Crystal & Space group & Theory & Bulk modulus B$_0$ [GPa] & observed \\
\hline
matlockite-type barium fluoride chloride & - & vdW-DF3-opt2 & 48 & bulk modulus 62 GPa \\
ErVO4 & I41/amd & rVV10 & 141 & bulk modulus 134 GPa (single crystal, single-crystal XRD in helium) \\
YAG (Y3Al5O12) & Ia-3d & r²SCAN+D4 & 190 & bulk modulus 178.2 GPa (ceramic) \\
nichromite (nickel(II) chromite) & - & r2SCAN meta-GGA & 191 & NiCr2O4 (I41/amd): bulk modulus 183 GPa (powder, 300 K, synchrotron XRD in helium-loaded diamond-anvil cell) \\
cubic rubidium calcium trifluoride & #221 & revTPSS & 48 & bulk modulus 50 GPa (295 K, high-pressure neutron powder diffraction) \\
orthorhombic bismuth zinc oxyborate & #32 & revPBE+D3 & 102 & - \\
AlB2-type tantalum diboride & - & B3LYP & 304 & bulk modulus 336.3 GPa (AlB2-type hexagonal, powder, equation of state from high-pressure X-ray diffraction) \\
γ′-Ni3Al & Pm-3m & PBEsol, Reuss's bound at 300 K, on the crystal relaxed again in that & 194 & bulk modulus 165 GPa (powder, energy-dispersive XRD in diamond anvil cell) \\
C15 CaAl2 & Fd-3m & PBE0 & 59 & bulk modulus 47 GPa \\
cubic barium titanium oxide & - & optB86b-vdW & 174 & bulk modulus 200 GPa (cubic perovskite) \\
orthorhombic zinc monoantimonide & - & rVV10 & 46 & bulk modulus 54.8 GPa (roughly, at 300 K, from ultrasonic elastic constants) \\
bcc elemental tantalum & - & PET-OMat, Reuss's bound at 300 K, on a structure that the potential relaxed and DFT didn't & 183 & bulk modulus 190 GPa (adiabatic) \\
eta-TiNi$_3$ & #194 & PBE+D3 & 212 & - \\
huntite-type yttrium aluminium borate & - & LAK & 205 & - \\
face-centered cubic gold & - & DFT (PBEsol) & 176 & bulk modulus 172.5 GPa (single crystal, 300 K, ultrasonic pulse-echo) \\
MgO & Fm-3m & HSEsol & 173 & bulk modulus 163 GPa (300 K, adiabatic) \\
sursassite (Mn$_2$Al$_3$Si$_3$O$_{11}$(OH)$_3$) & - & PBE0 & 139 & - \\
zinc-blende cadmium(II) selenide & - & r2SCAN meta-GGA & 52 & CdSe (P63mc): bulk modulus 55 GPa \\
B1 cerium monosulfide & - & revTPSS & 93 & bulk modulus 82 GPa (static compression) \\
half-Heusler ErPdSb & - & BEEF-vdW & 86 & - \\
orthorhombic samarium monoaluminate & #62 & r²SCAN+rVV10 & 204 & bulk modulus 198 GPa (orthorhombic perovskite, Brillouin scattering) \\
trigonal cobalt dibromide & #164 & HSEsol, Reuss's bound, as under hydrostatic pressure & 6 & bulk modulus 24.9 GPa \\
hexagonal Al1 N1 Ti2 & #194 & HSEsol & 184 & bulk modulus 169 GPa (MAX phase) \\
uvarovite garnet Ca$_3$Cr$_2$Si$_3$O$_{12}$ & - & r²SCAN+D3 & 165 & bulk modulus 162 GPa (300 K, Brillouin scattering) \\
B20 cobalt monosilicide & - & DFT (PBEsol) & 242 & bulk modulus 207 GPa \\
hcp technetium & #194 & SCAN & 332 & bulk modulus 288 GPa (X-ray diffraction in a diamond anvil cell to 67 GPa) \\
monoclinic CaSi$_2$O$_5$ & - & optB88-vdW & 169 & bulk modulus 178.2 GPa (titanite structure, A2/a, isothermal, high-pressure phase, K' fixed at 4, high-pressure X-ray diffraction) \\
orthorhombic P1 Re2 & #62 & r²SCAN+rVV10 & 324 & bulk modulus 304 GPa (powder) \\
matlockite-type strontium fluoride chloride & - & MS2 & 55 & bulk modulus 61 GPa \\
cubic Laves phase ZrFe$_2$ & - & HSEsol & 133 & bulk modulus 129 GPa (polycrystal, sound velocities) \\
C15 Laves phase TaV$_2$ & - & revPBE+D3 & 218 & bulk modulus 200 GPa (C15, at low temperatures) \\
gamma-cuprous iodide & - & PBE0 & 37 & bulk modulus 35.5 GPa \\